- Al6N5P [P3m1, no. 156], under biaxial strain of +1% in the (0001) plane: DFT-PBEsol atomic volume 11.9 Å³/atom
- InGa2AlP4 [P-4m2, no. 115], uniaxially strained by +4.5% along [001]: PET-OMat-S (machine-learned potential) elastic strain energy 11.56 meV per atom, longitudinal stress in uniaxial tension (+) or compression (−) 3.874 GPa
- indium(II) sulfide (InS), two-dimensional crystal, ε_biax = -0.75% in plane: MS2 theoretical energy band gap 2.46 eV
- VFeCoGe [F-43m, no. 216], uniaxially strained by -2.25% along [111], zero transverse strain: PET-OMat-S (machine-learned potential) elastic strain energy 6.924 meV per atom, longitudinal stress in uniaxial tension (+) or compression (−) -8.560 GPa
- CaLiAs [P-62m, no. 189]: DFT-PBE C13 23.29 GPa, C33 107.3 GPa, C44 42.25 GPa
- tetragonal BaO2 [I4/mmm]: DFT-PBE atomic volume 17.2 Å³/atom [experimental value: volume 16.52 Å³/atom (diffraction)]
- Ga2GeSiO7 [Cm, no. 8]: DFT-PBE theoretical density 4.634 g/cc, average distance from each atom to its closest neighbor 1.729 Å, a-axis length 6.584 Å, b-axis length 8.118 Å, length of lattice vector c 4.996 Å, lattice angle β of the conventional cell 109.1 °
- magnesium aluminium oxide (MgAl2O4) [R3m, no. 160], under biaxial strain of -1.5% in the (0001) plane: revPBE theoretical energy band gap 4.61 eV
- elemental selenium (Se) [Pm-3m, no. 221]: DFT (r2SCAN) average DOS within approximately ±0.2 eV of the Fermi level 0.475 states/eV per atom, Fermi velocity averaged over the Fermi surface 16.38 10⁵ m/s
- trigonal GST147, under biaxial strain of -1.2% in the (0001) plane: r2SCAN+rVV10 elastic strain energy 2.366 meV per atom, average in-plane stress (σxx + σyy)/2 (tensile > 0) -1.000 GPa
- KNbO3 [Pm-3m], -1% biaxial strain in the (001) plane: GW (G0W0@LDA) theoretical energy band gap 2.63 eV
- AgBiO2 [R-3m, no. 166]: vdW-DF-cx lowest Γ-point phonon frequency excluding acoustic modes (imaginary reported as negative) 55.98 1/cm